As measured, SnO2 (Pbcn) has a band gap of 3.74 eV (film, optical transmission). Calculations on the (001) surface of α-PbO2-type SnO2 (space group Pbcn) (13.1 Å film) with HSE06@PBE yield a calculated E_g of 2.1 eV.
In the lab, bulk Nb (Im-3m) shows a band gap of 0 eV (a metal, no gap). With r2SCAN, we obtain for Nb(001) surface (11.6 Å slab) a calculated E_g of 0.0 eV.
With HSE06@PBE, we obtain for orthorhombic KNaCl2 (space group Cmcm, no. 63) a calculated E_g of 4.7 eV.
Calculations on tetragonal Zr2ScC3(001) surface (space group I4/mmm, no. 139) (6.9 Å slab) with rev-vdW-DF2 yield a calculated E_g of 0.0 eV.
With HSE06@PBE, we obtain for a sheet of monoclinic Sn4SSe2Te (space group Pm, no. 6) (2-layer slab) a calculated E_g of 0.7 eV.
Calculations on a sheet of trigonal Sn3GeSe8 (space group P-3m1, no. 164) (2-layer slab) with r2SCAN+rVV10 yield a calculated E_g of 0.5 eV.
With HSE06@PBE, we obtain for a sheet of orthorhombic InI (space group Cmcm, no. 63) (2-layer slab) a calculated E_g of 2.2 eV.
Calculations on the (010) surface of Pb3GeSn2 (space group Imm2) (13.9 Å film) with PBEsol+D3(BJ) yield a calculated E_g of 0.0 eV.